compound, symmetry, system, theory, remark, formation energy from the elements [eV per atom], expt.
tetragonal HfSiO₄, #119, -, SevenNet-0+D3(BJ) (machine-learned potential), -, -2.98, "HfSiO4 (I41/amd): formation enthalpy -2050 kJ/mol (powder, 298 K, drop solution calorimetry)"
BiInS3, Cm, -, PBE+D3(BJ), -, -0.48, -
monoclinic NiMnCl₂I₂, #8, -, LDA, -, -0.68, -
Bi4Se5S, Pm, -, r2SCAN+D4, -, -0.44, -
trigonal GaInP₂, #156, -, PET-MAD-S 1.6 (machine-learned potential), -, -0.40, -
hexagonal Nb₆TaN₇, #187, -, WC, doubtful: it includes the strain energy of another functional's geometry, -1.33, -
tetragonal BiBa₄Sb, #107, -, LDA, -, -0.86, -
rhombohedral PtMgO₂, #166, -, WC, doubtful: it includes the strain energy of another functional's geometry, -1.51, -
orthorhombic AuLa, #63, -, r2SCAN, -, -0.92, -
ZrTiLi2, Imma, -, PW91, -, 0.10, -
tistarite (Ti₂O₃), -, -, LDA, doubtful: it includes the strain energy of another functional's geometry, -3.34, formation enthalpy -1519.8 kJ/mol (298 K)
orthorhombic VNbTi₂O₈, #21, -, r2SCAN+rVV10, doubtful: it includes the strain energy of another functional's geometry, -3.12, -
FeOCl-type TiNI, -, -, MACE-MPA-0 (machine-learned potential), doubtful: it includes the strain energy of another functional's geometry, -1.26, -
orthorhombic Al₆Ag₃Nb₄Si₃, #25, -, PW91, doubtful: it includes the strain energy of another functional's geometry, -0.21, -
monoclinic Pb₂Ge₂S₃Te₃, #8, -, PBEsol, doubtful: it includes the strain energy of another functional's geometry, -0.13, -
SnBiSbTe4, R3m, -, r2SCAN, doubtful: it includes the strain energy of another functional's geometry, -0.21, -
monoclinic Ni₈PdPtFe₂, #6, -, PET-OMat-S (machine-learned potential), -, -0.06, -
α-KBH₄, #216, -, r2SCAN, doubtful: it includes the strain energy of another functional's geometry, -0.45, "formation enthalpy -227 kJ/mol, or -0.392 eV/atom (cubic, 298 K)"
monoclinic AlIn₂P₂As, #8, -, revPBE, -, -0.35, -
monoclinic Ga₃In₃B₂N₈, #8, -, PBE, -, -0.07, -
monoclinic Al₂PAs, #8, -, PBEsol, doubtful: it includes the strain energy of another functional's geometry, -0.50, -
tetragonal ZrHfCN, #123, -, PBEsol, -, -1.52, -
tetragonal CuNd₂O₄, #139, -, r2SCAN, -, -2.76, -
β-InSe, -, "two-dimensional (2D) nanosheet, 1-layer-thick film", PET-OMAD-S+D3(BJ) (machine-learned potential), -, -0.32, -